DFT results

We ran r2SCAN meta-GGA on Sn₂InN in R3m and found that its average volume per atom is 21 Å3/atom.
We ran SevenNet-0 (machine-learned potential) on SrNiPdSn in P6̄m2 and found that its average volume per atom is 23 Å3/atom.
We ran PET-OMAD-S (machine-learned potential) on ScNi in Pm3̄m and found that its average volume per atom is 15 Å3/atom. In experiments on ScNi (Pm-3m), the volume is 15.94 Å³/atom (diffraction).
When Ni₄Mo₃WS₁₆ in C2 is calculated with r2SCAN meta-GGA, the average volume per atom is 16 Å3/atom.
We ran r2SCAN meta-GGA on CaFeO2 in P4/mmm and found that its average volume per atom is 12 Å3/atom. When it is measured, the volume is 12.69 Å³/atom (diffraction).
We ran DFT (PBEsol) on WCoNi₂Ge₂ in P4mm and found that its average volume per atom is 13 Å3/atom.
When Zr₂Ni₄GaSb in P3̄m1 is calculated with DFT (PBEsol), the average volume per atom is 15 Å3/atom.
We ran DFT (PBEsol) on H3GaNF3 in Aem2 (+1.5% biaxial strain in the (010) plane) and found that its average volume per atom is 9 Å3/atom. In experiments on unstrained H3GaNF3 (Aem2), the volume is 9.14 Å³/atom (diffraction).
When Y2ScAlO6 in C2/m is calculated with vdW-DF2, the average volume per atom is 12 Å3/atom.
We ran HSE06 hybrid DFT on Ca₂SnTe₃ in P3̄m1 and found that its average volume per atom is 33 Å3/atom.
When LiFeSe₂ in I4₁/amd is calculated with DFT (PBEsol), the average volume per atom is 17 Å3/atom.
We ran PET-OMat-S (machine-learned potential) on HfGeO₄ in P4̄m2 and found that its average volume per atom is 11 Å3/atom. When HfGeO4 (I41/a) is measured, the volume is 10.34 Å³/atom (diffraction).
We ran DFT (PBEsol) on RuPt₄NiSi₄ in Amm2 (uniaxial strain ∥ [100]: +1%) and found that its average volume per atom is 14 Å3/atom.
When SrTa₂V₂O₁₁ in Cm is calculated with DFT (PBEsol), the average volume per atom is 15 Å3/atom.
When Pt₂Ni₃TiAl₆ in Amm2 is calculated with r2SCAN meta-GGA, the average volume per atom is 13 Å3/atom.
We ran DFT (PBEsol) on Ta₃HgN in Cmcm and found that its average volume per atom is 15 Å3/atom.
We ran DFT-LDA on LuPb in I4₁/amd and found that its average volume per atom is 25 Å3/atom.
When Ta₇Cr in C2/m is calculated with r2SCAN meta-GGA, the average volume per atom is 17 Å3/atom.
When Cs2RbAgF6 in Fm-3m is calculated with SevenNet-0 (machine-learned potential), the average volume per atom is 22 Å3/atom.
We ran r2SCAN meta-GGA on GaAlNSb in P2/m and found that its average volume per atom is 22 Å3/atom.
We ran DFT (PBEsol) on TaCrW2C3 in R3m (at 12 GPa) and found that its average volume per atom is 10 Å3/atom.
We ran PET-OMat-S+D3(BJ) (machine-learned potential) on C₅FeO₅ in C2/c and found that its average volume per atom is 16 Å3/atom. Experiment gives it a volume of 16.01 Å³/atom (diffraction).
We ran rVV10 on C30H12O4 in P-1 (at 2 GPa) and found that its average volume per atom is 9 Å3/atom. Experiment gives C30H12O4 (P-1) at ambient pressure a volume of 9.64 Å³/atom (100 K, diffraction).
When CaPb2S3 in I4/mmm is calculated with DFT-LDA, the average volume per atom is 24 Å3/atom.
We ran DFT (PBEsol) on LiSc₂OsO₆ in P2₁/c (ε_biax = +1% in the (001) plane) and found that its average volume per atom is 10 Å3/atom.
We ran HSE06 hybrid DFT on KMg4Bi3 in R-3m and found that its average volume per atom is 32 Å3/atom.
We ran HSE06 hybrid DFT on Na₂Hg₂CaBi₂ in R3̄m and found that its average volume per atom is 30 Å3/atom.
We ran optB88-vdW on Mg₃BN₃ in P6₃/mmc and found that its average volume per atom is 13 Å3/atom. Experiment gives Mg3BN3 (P63/mmc) a volume of 12.46 Å³/atom (diffraction).
When Cu₄ZnHgSn₂Se₆Te₂ in Cm (uniaxial strain ∥ [010]: -1.5%) is calculated with DFT (PBEsol), the average volume per atom is 25 Å3/atom.
We ran HSE06 hybrid DFT on Mg₂SnS₄ in Cmc2₁ and found that its average volume per atom is 20 Å3/atom.
When RhNiAgIn₃ in Amm2 is calculated with BEEF-vdW, the average volume per atom is 18 Å3/atom.
When SrCaPd₂Al₄Si₂ in C2 (ε_biax = -1.2% in the (100) plane) is calculated with DFT (PBEsol), the average volume per atom is 18 Å3/atom.